Computed values

1. scandium aluminum indium nitride (Sc₄AlInN₆) (Pm): GGA-PBEsol (remark: doubtful) effective mass of electrons 0.38 m₀
2. indium gallium aluminum phosphide (InGaAlP₃) (Cm), under biaxial strain of -0.75% in the (100) plane: r²SCAN orientationally averaged effective hole mass (harmonic average) 0.274 m₀
3. scandium barium niobium oxide (ScBa₂NbO₆) (P4/mmm): GGA-PBEsol volume 13.9 Å3/atom
4. ZrTiSi2 (P21/m): GGA-PBEsol volume 16.0 Å3/atom
5. Y₂Ge₂Te₅ (P3̄m1): LDA effective mass of electrons 0.17 m₀
6. sodium gadolinium iridium arsenide (Na₃Gd₃IrAs₄) (P6₃mc): PBE+U largest atomic spin magnetic moment 6.980 Bohr magnetons
7. ordered PtRuGe₀.₅Si₁.₅ (Pm), under biaxial strain of -1.5% in the (001) plane: GGA-PBEsol volume 14.2 Å3/atom
8. TaP (Fm-3m): r²SCAN D(E) averaged from about 0.2 eV below to about 0.2 eV above EF 0.661 states/eV per atom, average vF 7.787 10⁵ m/s
9. yttrium aluminum nitride (YAlN₂) (P6̄m2): r²SCAN orientationally averaged effective hole mass (harmonic average) 0.291 m₀, G_Hill 51.86 GPa, Hill-averaged Young's modulus 140.0 GPa, C11 200.7 GPa, C12 174.6 GPa
10. lithium iron(III) pyrophosphate (LiFeP₂O₇) (P2₁), spin-paired calculation: HSE computed energy band gap 0.00 eV [measured: LiFeP2O7 (P21): optical gap 2.58 eV (single crystal, absorption edge in optical transmission)]
11. magnesium tin phosphide (MgSnP₂) (P3m1): PBE+D3 (remark: doubtful: it includes the strain energy of another functional's geometry) formation energy -0.57 eV atom⁻¹
12. Hf2Ti3NbN6 (C2/m): PET-MAD-S 1.6 (machine-learned potential) (remark: without LO-TO splitting) top zone-centre optical mode 600 cm-1